First-principles data

In the lab, Cu3As (P-3c1) shows a volume of 13.48 Å³/atom (diffraction). Within B3LYP, Cu3As (Pm-3m) is found to have a V/N of 25.2 Å3/atom.
Within TASK, InCuTiCl6 (P312) (remark: doubtful: the gap is so narrow that the bands may be inverted) is found to have a hole effective mass m_h* harmonically averaged over directions of 1.048 m_0.
Within HSE06 hybrid DFT, Al5BN5P (No. 8) is found to have a theoretical band gap E_g of 1.75 eV.
BaVI4 (P2/m) (spins parallel) was studied in DFT-LDA, where its highest spin magnetic moment among all atomic sites equals 2.739 μB.
When Te2Ti (P-3m1) is measured, the volume is 26.76 Å³/atom (diffraction). Within rev-vdW-DF2, Te2Ti (No. 205) is found to have a V/N of 26.3 Å3/atom.
Within HSE06 hybrid DFT, Al4V (No. 87) is found to have a formation energy of -0.19 eV per atom.
Within rVV10, CSe2 (No. 136) (under 2 GPa pressure) (remark: doubtful) is found to have a hole effective mass m_h* harmonically averaged over directions of 0.579 m_0.
Within AM05, In5Ni2Zr (No. 139) (remark: doubtful: it includes the strain energy of another functional's geometry) is found to have a formation energy of -0.23 eV per atom.